Computed values

Task: estimate the HSE06@PBE result for the (100) surface of MgZn2Te3 (space group Imm2) (8.7 Å film).
Answer: theoretical bandgap 2.9 eV

Q: What does GGA-PBEsol give for the (11-20) facet of CuGaOS (space group P3m1) (5.2 Å slab) (remark: doubtful)?
A: The work function φ is 5.0 eV.

Q: What does HSEsol give for a neutral Zn vacancy in a sheet of ZnIn2S4 (28-atom cell) (remark: doubtful)?
A: The EA is 7.3 eV.

Q: What does PBE+D3(BJ) give for a sheet of Zn2PI (space group R3m) (3 layers) (remark: doubtful)?
A: The EA is 3.0 eV.

Task: estimate the GGA-PBEsol result for the (001) facet of C11b niobium disilicide (8.2 Å slab) (remark: doubtful: it includes the strain energy of another functional's geometry).
Answer: γ_surf 2.0 J/m²

Q: What does GGA-PBE give for the (010) facet of NaLi2Sc3N3Cl3 (space group Cm) (15.0 Å slab) (remark: doubtful: it includes the strain energy of another functional's geometry)?
A: The γ_surf is 1.0 J/m².

Q: What does GGA-PBE give for Br_Se (next to 3 W) in WCrSe4 (space group P-6m2) (1/16 substitution) (remark: doubtful: the moment doesn't fit the electron count, so bands are partly filled on this k-mesh)?
A: The net spin magnetisation per cell is 0.526 μ_B and the maximum site-projected spin moment is 0.149 μ_B.

Task: estimate the r²SCAN result for Ge_Bi in In2GaP2Bi (space group P3m1) (1/4 substitution).
Answer: lattice constant a 4.212 Å, cell parameter along the c axis 10.47 Å, doped-site bond distance d_avg, averaged over the 4 nearest neighbours 2.493 Å and change in average atomic volume -2.772 %

Task: estimate the vdW-DF result for the (010) facet of TiMoCu2 (space group Pmn2_1) (9.6 Å slab).
Answer: work function φ 3.8 eV

Q: What does HSE06@PBE give for a sheet of BiSbTe3 (space group R3m) (layer count 2)?
A: The theoretical smallest valence-to-conduction band gap at the same k-point is 0.728 eV.

Task: estimate the MACE-MPA-0 (machine-learned potential) result for VSi3C4 (space group P3m1).
Answer: enthalpy of formation -0.2 eV/atom

Q: What does GGA-PBE give for the (010) facet of CeLaAl2Si2 (space group Imm2) (4.3 Å slab)?
A: The γ_surf is 1.2 J/m².

Task: estimate the GGA-PBE result for the (0001) surface of RbMo3Te3 (space group P63/m) (9.1 Å film).
Answer: EA 4.1 eV

Q: What does GGA-PBEsol give for O_C in dititanium carbide (space group I4_1/amd) (1/8 substitution)?
A: The lattice constant a is 6.018 Å, the cell parameter along the c axis is 8.533 Å, the doped-site bond distance d_avg, averaged over the 6 nearest neighbours is 2.085 Å and the change in average atomic volume is -1.008 %.

Task: estimate the GGA-PBE result for Se_P in In4PAs2Sb (space group P3m1) (1/4 substitution) (remark: doubtful: it includes the strain energy of another functional's geometry).
Answer: ΔE_sub -0.3 eV

Task: estimate the r²SCAN result for V_Al^{0} (site 2 of 3) in NbWAl6 (space group Cmmm) (pure-element reservoirs, 32-atom supercell).
Answer: ΔEf 1.0 eV

Task: estimate the r²SCAN result for the (11-20) facet of Ga2NAs (space group R3m) (3.6 Å slab).
Answer: valence band maximum below the vacuum level 5.7 eV

Q: What does MEAM (force field) give for the (110) facet of L10 CuNi (15.7 Å slab)?
A: The γ_surf is 1.6 J/m².

Task: estimate the GGA-PBEsol result for a (001) film of LiTiO2 (approx. thickness 8 Å, Fe instead of the outermost Ti).
Answer: net magnetization 0.5 μB per atom

Task: estimate the HSE06@PBE result for cubic spinel SiGe2N4.
Answer: theoretical bandgap 2.8 eV

Task: estimate the GGA-PBEsol result for the (11-20) facet of AsP (space group R3m) (5.4 Å slab).
Answer: γ_surf 0.6 J/m²

Q: What does WC give for a neutral Sb-on-Al antisite in InAl2AsSb2 (space group I-4m2) (30-atom cell, from the pure elements) (remark: doubtful: it includes the strain energy of another functional's geometry)?
A: The ΔEf is 1.7 eV.

Q: What does r²SCAN give for the (110) facet of indium metal (space group I4/mmm) (19.5 Å slab)?
A: The γ_surf is 0.4 J/m².
Experimentally, In (I4/mmm) has a mean surface energy of 0.63 J/m² (generally measured just below melting point).

Q: What does PET-OMat-S (machine-learned potential) give for Ni2GeSi (space group P21/m)?
A: The compression modulus is 146 GPa.

Q: What does HSEsol give for the (110) facet of cubic barium dichloride (space group Fm-3m) (7.7 Å slab)?
A: The theoretical bandgap is 5.7 eV.

Task: estimate the r²SCAN result for Hf_Ti^{0} (site 1 of 2) in Hf2Ti3CN4 (space group R-3m) (40 atoms per supercell).
Answer: average outward breathing displacement of the defect's nearest neighbours 0.036 Å and max. displacement of host atoms 0.060 Å

Q: What does MACE-MPA-0 (machine-learned potential) give for In_Cd (site 1 of 4) in Cd6SSe5 (space group R3) (1/12 substitution)?
A: The ΔE_sub is 0.6 eV.

Q: What does GGA-PBE give for In_Sb^{0} in InAlAsSb (space group R3m) (28 atoms per supercell)?
A: The average outward breathing displacement of the defect's nearest neighbours is -0.051 Å and the max. displacement of host atoms is 0.250 Å.

Q: What does AM05 give for the (100) surface of BaPtSi3 (space group I4mm) (4.4 Å film)?
A: The work function φ is 3.2 eV.

Q: What does HSE06@PBE give for the (110) facet of zincblende aluminium nitride (4.6 Å slab)?
A: The theoretical smallest valence-to-conduction band gap at the same k-point is 3.491 eV.
Experiment gives AlN (F-43m) a smallest direct gap of 5.93 eV (film, spectroscopic ellipsometry).

Q: What does MACE-MPA-0+D3(BJ) (machine-learned potential) give for Mg2LaTaO6 (space group R-3)?
A: The volume is 13 Å^3/atom.

Q: What does GGA-PBE give for the (001) facet of magnesium metagermanate (space group C2/m) (17.2 Å slab)?
A: The avg. NN distance rNN is 1.813 Å, the film thickness t from the outermost nuclear positions is 16.09 Å and the minimum interatomic distance is 1.717 Å.